| formula | space group | functional | remark | result | expt. |
|---|---|---|---|---|---|
| CuV2O6 | P-1 | Boltzmann equation in r2SCAN+U | without scattering by spins | κ_lat anisotropy ratio (max/min) at room temperature from BTE calculations using r2SCAN with a Hubbard U correction 2.87; lowest directional κ_L at room temperature (r2SCAN+U, phonon BTE) 2.73 W m⁻¹ K⁻¹; average lattice thermal conductivity at room temperature from the Boltzmann transport equation with r2SCAN+U 5.25 W m⁻¹ K⁻¹ | - |
| BiMnAlO5 | Pbam | Boltzmann equation in r2SCAN+U | without scattering by spins | κ_lat anisotropy ratio (max/min) at room temperature from BTE calculations using r2SCAN with a Hubbard U correction 1.06; lowest directional κ_L at room temperature (r2SCAN+U, phonon BTE) 4.68 W m⁻¹ K⁻¹; isotropically averaged lattice contribution to the thermal conductivity at room temperature (DFT+U, r2SCAN functional) 4.81 W m⁻¹ K⁻¹ | - |
| MoLaO3 | Pnma | Boltzmann equation in r2SCAN+U | without scattering by spins | κ_lat anisotropy ratio (max/min) at room temperature from BTE calculations using r2SCAN with a Hubbard U correction 1.08; lowest directional κ_L at room temperature (r2SCAN+U, phonon BTE) 4.97 W m⁻¹ K⁻¹; average lattice thermal conductivity at room temperature from the Boltzmann transport equation with r2SCAN+U 5.22 W m⁻¹ K⁻¹ | - |
| Ti2CuO5 | C2/c | Boltzmann equation in r2SCAN+U | without scattering by spins | κ_lat anisotropy ratio (max/min) at room temperature from BTE calculations using r2SCAN with a Hubbard U correction 1.41; lowest directional κ_L at room temperature (r2SCAN+U, phonon BTE) 4.77 W m⁻¹ K⁻¹; isotropically averaged lattice contribution to the thermal conductivity at room temperature (DFT+U, r2SCAN functional) 5.45 W m⁻¹ K⁻¹ | - |
| Na4Cu3FeO8 | R-3m | Boltzmann equation in r2SCAN+U | without scattering by spins | κ_lat anisotropy ratio (max/min) at room temperature from BTE calculations using r2SCAN with a Hubbard U correction 1.82; lowest directional κ_L at room temperature (r2SCAN+U, phonon BTE) 9.57 W m⁻¹ K⁻¹; isotropically averaged lattice contribution to the thermal conductivity at room temperature (DFT+U, r2SCAN functional) 14.83 W m⁻¹ K⁻¹ | - |
| chromous orthosilicate | Fddd | Boltzmann equation in r2SCAN+U | without scattering by spins | κ_lat anisotropy ratio (max/min) at room temperature from BTE calculations using r2SCAN with a Hubbard U correction 3.11; lowest directional κ_L at room temperature (r2SCAN+U, phonon BTE) 6.75 W m⁻¹ K⁻¹; isotropically averaged lattice contribution to the thermal conductivity at room temperature (DFT+U, r2SCAN functional) 14.07 W m⁻¹ K⁻¹ | - |
| NiGeO2 | P1 | Boltzmann equation in r2SCAN+U | without scattering by spins | κ_lat anisotropy ratio (max/min) at room temperature from BTE calculations using r2SCAN with a Hubbard U correction 3.28; lowest directional κ_L at room temperature (r2SCAN+U, phonon BTE) 1.19 W m⁻¹ K⁻¹; isotropically averaged lattice contribution to the thermal conductivity at room temperature (DFT+U, r2SCAN functional) 2.75 W m⁻¹ K⁻¹ | - |
| VNiO3 | P-1 | Boltzmann equation in r2SCAN+U | without scattering by spins | κ_lat anisotropy ratio (max/min) at room temperature from BTE calculations using r2SCAN with a Hubbard U correction 1.20; lowest directional κ_L at room temperature (r2SCAN+U, phonon BTE) 11.18 W m⁻¹ K⁻¹; average lattice thermal conductivity at room temperature from the Boltzmann transport equation with r2SCAN+U 12.38 W m⁻¹ K⁻¹ | - |
| strontium copper tungstate | I4/m | Boltzmann equation in r2SCAN+U | without scattering by spins | κ_lat anisotropy ratio (max/min) at room temperature from BTE calculations using r2SCAN with a Hubbard U correction 1.10; lowest directional κ_L at room temperature (r2SCAN+U, phonon BTE) 2.39 W m⁻¹ K⁻¹; isotropically averaged lattice contribution to the thermal conductivity at room temperature (DFT+U, r2SCAN functional) 2.55 W m⁻¹ K⁻¹ | - |
| CaNi(CO3)2 | R-3 | Boltzmann equation in r2SCAN+U | without scattering by spins | κ_lat anisotropy ratio (max/min) at room temperature from BTE calculations using r2SCAN with a Hubbard U correction 1.21; lowest directional κ_L at room temperature (r²SCAN+U) 6.06 W m⁻¹ K⁻¹; average lattice thermal conductivity at room temperature from the Boltzmann transport equation with r2SCAN+U 6.90 W m⁻¹ K⁻¹ | - |
| CaCoTiP3O12 | R3c | Boltzmann equation in r2SCAN+U | without scattering by spins | κ_lat anisotropy ratio (max/min) at room temperature from BTE calculations using r2SCAN with a Hubbard U correction 1.03; lowest directional κ_L at room temperature (r2SCAN+U, phonon BTE) 1.89 W m⁻¹ K⁻¹; average lattice thermal conductivity at room temperature from the Boltzmann transport equation with r2SCAN+U 1.93 W m⁻¹ K⁻¹; κ_l,avg at room temperature and grain size d = 50 nm from r²SCAN+U 1.6 W m⁻¹ K⁻¹ | - |
| NbCoLaCaO6 | Pc | Boltzmann equation in r2SCAN+U | without scattering by spins | κ_lat anisotropy ratio (max/min) at room temperature from BTE calculations using r2SCAN with a Hubbard U correction 1.21; lowest directional κ_L at room temperature (r2SCAN+U, phonon BTE) 2.60 W m⁻¹ K⁻¹; isotropically averaged lattice contribution to the thermal conductivity at room temperature (DFT+U, r2SCAN functional) 2.93 W m⁻¹ K⁻¹ | - |
| Ni2MgO4 | I41/amd | Boltzmann equation in r2SCAN+U | without scattering by spins | κ_lat anisotropy ratio (max/min) at room temperature from BTE calculations using r2SCAN with a Hubbard U correction 1.29; lowest directional κ_L at room temperature (r2SCAN+U, phonon BTE) 18.67 W m⁻¹ K⁻¹; isotropically averaged lattice contribution to the thermal conductivity at room temperature (DFT+U, r2SCAN functional) 22.3 W m⁻¹ K⁻¹ | - |
| VMg2SbO6 | R3 | Boltzmann equation in r2SCAN+U | without scattering by spins | κ_lat anisotropy ratio (max/min) at room temperature from BTE calculations using r2SCAN with a Hubbard U correction 1.02; lowest directional κ_L at room temperature (r2SCAN+U, phonon BTE) 12.89 W m⁻¹ K⁻¹; isotropically averaged lattice contribution to the thermal conductivity at room temperature (DFT+U, r2SCAN functional) 12.99 W m⁻¹ K⁻¹ | - |
| VO | Pmmn | Boltzmann equation in r2SCAN+U | without scattering by spins | κ_lat anisotropy ratio (max/min) at room temperature from BTE calculations using r2SCAN with a Hubbard U correction 1.32; lowest directional κ_L at room temperature (r2SCAN+U, phonon BTE) 55.59 W m⁻¹ K⁻¹; average lattice thermal conductivity at room temperature from the Boltzmann transport equation with r2SCAN+U 63.84 W m⁻¹ K⁻¹ | - |
| CuNa4O3 | Cc | Boltzmann equation in r2SCAN+U | without scattering by spins | κ_lat anisotropy ratio (max/min) at room temperature from BTE calculations using r2SCAN with a Hubbard U correction 1.22; lowest directional κ_L at room temperature (r2SCAN+U, phonon BTE) 1.03 W m⁻¹ K⁻¹; isotropically averaged lattice contribution to the thermal conductivity at room temperature (DFT+U, r2SCAN functional) 1.14 W m⁻¹ K⁻¹ | - |
| calcium manganese oxide | Pnma | Boltzmann equation in r2SCAN+U | without scattering by spins | κ_lat anisotropy ratio (max/min) at room temperature from BTE calculations using r2SCAN with a Hubbard U correction 1.06; lowest directional κ_L at room temperature (r2SCAN+U, phonon BTE) 8.45 W m⁻¹ K⁻¹; isotropically averaged lattice contribution to the thermal conductivity at room temperature (DFT+U, r2SCAN functional) 8.80 W m⁻¹ K⁻¹ | thermal conductivity 4.15 W/(m K) (295 K) |
| iron cobaltite | Imma | Boltzmann equation in r2SCAN+U | without scattering by spins | κ_lat anisotropy ratio (max/min) at room temperature from BTE calculations using r2SCAN with a Hubbard U correction 1.05; lowest directional κ_L at room temperature (r2SCAN+U, phonon BTE) 31.10 W m⁻¹ K⁻¹; average lattice thermal conductivity at room temperature from the Boltzmann transport equation with r2SCAN+U 31.71 W m⁻¹ K⁻¹ | - |
| VMnO4 | Imma | Boltzmann equation in r2SCAN+U | without scattering by spins | κ_lat anisotropy ratio (max/min) at room temperature from BTE calculations using r2SCAN with a Hubbard U correction 3.97; lowest directional κ_L at room temperature (r2SCAN+U, phonon BTE) 4.55 W m⁻¹ K⁻¹; isotropically averaged lattice contribution to the thermal conductivity at room temperature (DFT+U, r2SCAN functional) 12.3 W m⁻¹ K⁻¹ | - |
| SrNi2(PO4)2 | P-1 | Boltzmann equation in r2SCAN+U | without scattering by spins | κ_lat anisotropy ratio (max/min) at room temperature from BTE calculations using r2SCAN with a Hubbard U correction 1.49; lowest directional κ_L at room temperature (r2SCAN+U, phonon BTE) 1.98 W m⁻¹ K⁻¹; isotropically averaged lattice contribution to the thermal conductivity at room temperature (DFT+U, r2SCAN functional) 2.35 W m⁻¹ K⁻¹ | - |
| Fe8MnZn3O16 | P-4m2 | Boltzmann equation in r2SCAN+U | without scattering by spins | κ_lat anisotropy ratio (max/min) at room temperature from BTE calculations using r2SCAN with a Hubbard U correction 1.01; lowest directional κ_L at room temperature (r2SCAN+U, phonon BTE) 18.04 W m⁻¹ K⁻¹; isotropically averaged lattice contribution to the thermal conductivity at room temperature (DFT+U, r2SCAN functional) 18.1 W m⁻¹ K⁻¹ | - |
| ZnV4(PO4)6 | P-1 | Boltzmann equation in r2SCAN+U | without scattering by spins | κ_lat anisotropy ratio (max/min) at room temperature from BTE calculations using r2SCAN with a Hubbard U correction 1.40; lowest directional κ_L at room temperature (r2SCAN+U, phonon BTE) 2.19 W m⁻¹ K⁻¹; isotropically averaged lattice contribution to the thermal conductivity at room temperature (DFT+U, r2SCAN functional) 2.67 W m⁻¹ K⁻¹ | - |
| 4H-Ba0.5Sr0.5MnO3 | - | Boltzmann equation in r2SCAN+U | without scattering by spins | κ_lat anisotropy ratio (max/min) at room temperature from BTE calculations using r2SCAN with a Hubbard U correction 1.03; lowest directional κ_L at room temperature (r2SCAN+U, phonon BTE) 4.64 W m⁻¹ K⁻¹; isotropically averaged lattice contribution to the thermal conductivity at room temperature (DFT+U, r2SCAN functional) 4.69 W m⁻¹ K⁻¹ | - |
| orthorhombic CrVO4 | Cmcm | Boltzmann equation in r2SCAN+U | without scattering by spins | κ_lat anisotropy ratio (max/min) at room temperature from BTE calculations using r2SCAN with a Hubbard U correction 1.11; lowest directional κ_L at room temperature (r2SCAN+U, phonon BTE) 26.47 W m⁻¹ K⁻¹; isotropically averaged lattice contribution to the thermal conductivity at room temperature (DFT+U, r2SCAN functional) 28.3 W m⁻¹ K⁻¹ | - |